DFT results

Compound; Space group; System; Functional; Remark; Result; measured
L12 Ni3Sn; Pm-3m; Ir-on-Ni substitution, 4.17% Ir doping; GGA-PBEsol; -; mean density of states in a window of roughly ±0.4 eV centred on E_F 0.885 states/eV per atom; -
YFeGe; I4/mmm; (100) surface, 6.0 Å film; PBEsol+DMFT; -; "long-time d-shell moment in the paramagnet (maximum over sites) 1.270 μ_B; maximum short-time (τ = 0) d-shell moment 2.054 μ_B; quasiparticle mass renormalization 2.279"; -
stannite Cu2ZnSnS4; -; Ge-on-Zn substitution, 1 in every 4 substituted; SevenNet-l3i5 (machine-learned potential); -; substitutional energy 1.7 eV; -
Cr2Rh3Zn(101); P4/mmm; t_film = 5.7 Å; HSE12s; doubtful: the cells may be in different spin or electronic states, so their differences needn't come from the stated change; magnetization M 1.3 μ_B/atom; -
Co4InSe8; F-43m; Ge-on-In substitution, 1 in every 4 substituted; r²SCAN+SOC; -; mean density of states in a window of roughly ±0.4 eV centred on E_F 0.482 states/eV per atom; -
AsP; -; Zn-on-As substitution in a sheet, 1 in every 16 substituted; r2SCAN meta-GGA; doubtful: a missing or small moment may come from starting with too little spin, or none; vacuum work function 5.6 eV; -
ScInZnN; Cmcm; -; r2SCAN meta-GGA; doubtful: the cell and its end members may not have kept one structure; formation energy referenced to the Cmcm phases of Sc2ZnN and In2ZnN -203.5 meV atom⁻¹; -
CrNiN2; I-42d; (110) surface, 6.1 Å film; GGA-PBEsol; -; theoretical band gap 0.0 eV; -
Mg7Pd2Ag; P3m1; -; r2SCAN meta-GGA; -; volume per atom 20 Å3/atom; -
AgCu9(100); Cmmm; t_film = 3.6 Å; GGA-PBEsol; -; surface energy γ 1.7 J/m^2; -
Ta4Hf3VC6; P1; -; r2SCAN meta-GGA; -; volume per atom 13 Å3/atom; -
AcZn2PN4; I-42m; neutral interstitial He atom, 32-atom cell, μ_i = μ_i(pure element); HSE06 hybrid DFT; doubtful: it includes the strain energy of another functional's geometry; formation energy 2.1 eV; -
W2Ir9Pd; P4/mmm; -; r²SCAN+SOC; -; mean density of states in a window of roughly ±0.4 eV centred on E_F 0.637 states/eV per atom; -
KNCO; R3m; Ge-on-N substitution, 1 in every 16 substituted; DFT-LDA; -; "total spin magnetic moment of the cell 1 μ_B; highest spin magnetic moment among all atomic sites 0.460 μ_B"; -
Sr2RhPd3In4; C222; -; HSE06 hybrid DFT; -; mean density of states in a window of roughly ±0.4 eV centred on E_F 0.419 states/eV per atom; -
CsSnFBr2; P-1; neutral vacancy on the Br sublattice (site 1 of 2), calculated in a cell of 30 atoms; HSE06 hybrid DFT; -; "mean outward displacement of first-shell atoms from the defect site -0.354 Å; largest displacement magnitude among host-lattice atoms 0.775 Å"; -
Mg3Ag4Al; I4/mmm; Ca-on-Mg substitution (14-fold site), 1 in every 15 substituted; HSE12s; -; mean density of states in a window of roughly ±0.4 eV centred on E_F 0.225 states/eV per atom; -
AuAlS2; P2/c; neutral S vacancy, 32-atom cell, from the pure elements; HSE06 hybrid DFT; doubtful: it includes the strain energy of another functional's geometry; formation energy 1.8 eV; -
KNOF2(100); Pnma; t_film = 3.4 Å; HSE06 hybrid DFT; -; theoretical band gap 5.5 eV; -
SrTa2O6(11-20); P-31m; t_film = 5.3 Å; HSE06 hybrid DFT; -; surface energy γ 0.7 J/m^2; -
RhAlCl6; -; Pt-on-Rh substitution in a sheet, 1 in every 4 substituted; r²SCAN+rVV10; -; ionization potential (IP) 6.4 eV; -
Rb4PtAs2(11-20); R-3m; t_film = 5.8 Å; GGA-PBEsol; -; theoretical band gap 0.0 eV; -
LaIr; P63/mmc; -; TM; doubtful: it includes the strain energy of another functional's geometry; E_f -0.5 eV per atom; -
weberite-type Ca2Sb2O7; -; -; HSE06 hybrid DFT; -; theoretical band gap 3.7 eV; optical gap 4.5 eV (from a Tauc plot, at an unstated temperature, by diffuse reflectance, on a powder)